Simulation summary

In2TeSe [P2/m] was studied in r2SCAN+D3(BJ), where its theoretical density equals 5.483 g/cm3, its average nearest-neighbor distance ⟨dNN⟩ equals 2.701 Å, its lattice parameter along the a axis equals 7.200 Å, its cell length b equals 4.190 Å, its lattice constant c equals 9.014 Å and its conventional unit-cell parameter β equals 103.7 degrees.

The neutral fluorine self-interstitial in SrCuNiF6 [C2, No. 5] (27 atoms/cell) was studied in r2SCAN (remark: doubtful: the result may have an error that comes from the set-up or the analysis), where its maximum host-atom displacement equals 1.751 Å.

Within GW (G₀W₀@r2SCAN), Rb2CdNiF6 [Fm-3m] (remark: not the ground state) is found to have a theoretical widest DOS gap near the Fermi level EF of 5.781 eV and a theoretical HOMO-LUMO gap of 5.781 eV.

When MnTe (P63mc) is measured, the ionisation energy is 5 eV (film, UPS work function plus XPS valence-band maximum). The (11-20) surface of wurtzite MnTe [P63mc] (4.4 Å film) was studied in PBEsol (remark: not the ground state), where its E_vac − E_VBM equals 4.78 eV.

A (110)-oriented surface of fluorite neptunia (film thickness 3.8 Å) was studied in r2SCAN+SOC, where its maximum site-projected spin moment equals 2.882 μB and its maximum magnitude of the site-projected orbital moment equals 1.798 μB.

Within r2SCAN, the (10-10) surface of Ti3ZnN [P63/mmc] (14.7 Å film) is found to have an average nearest-neighbor distance ⟨dNN⟩ of 2.199 Å, a slab thickness between the outermost nuclei of 13.10 Å and a smallest interatomic separation of 2.032 Å.

Within PBEsol, hafnium replacing zirconium (4-fold site) in Zr3Ge2 [P4/mbm, No. 127] (1 out of 18) is found to have a substitutional energy of 0.16 eV.

A (110)-oriented surface of ordered Sn0.2Ge0.8 [I41/a, No. 88] (9.8 Å layer with hydrogen surface passivation) was studied in LDA (remark: doubtful: it includes the strain energy of another functional's geometry), where its surface formation energy with respect to the bulk and H2 molecules equals 0.234 J/m².